| crystal | space group | system | theory | remark | result | measured |
|---|---|---|---|---|---|---|
| SrGe$_{2}$ | R-3m | - | r²SCAN | - | density 4.85 g/cm³; cohesive energy 3.72 eV/atom; states at Fermi level 0.129 per eV per atom | - |
| TlRbGe$_{2}$Te$_{3}$ | P2$_{1}$3 | temperature: 300 | Boltzmann equation in r2SCAN+rVV10 | - | mean width of the phonons, as a share of their frequency, at 300 K by the Boltzmann equation in r2SCAN 11.00 % | - |
| alpha-MnS | Fm-3m | - | r²SCAN | - | volume 17.2 Å³/atom | volume 17.82 Å³/atom (diffraction) |
| KMnO4 | Pnna, #52 | - | HSE | - | volume 18.0 Å³/atom | KMnO4 (Pnma): volume 16.20 Å³/atom (diffraction) |
| Ba6Y2Al4O15 | C2 | - | HSE | - | calculated least direct gap 5.63 eV | - |
| Mn$_{9}$Na$_{2}$SiO$_{12}$ | P3m1 | - | r2SCAN+U | the magnetic order is undecided | net magnetic moment 0.21 μB/atom | - |
| BeLi$_{2}$GeO$_{4}$ | Pc | - | HSE | - | calculated least direct gap 6.63 eV | - |
| La2YCuO5 | Pmmm | - | r²SCAN | - | density 5.86 g/cm³; energy above competing phases 217 meV/atom; cohesive energy 6.35 eV/atom | - |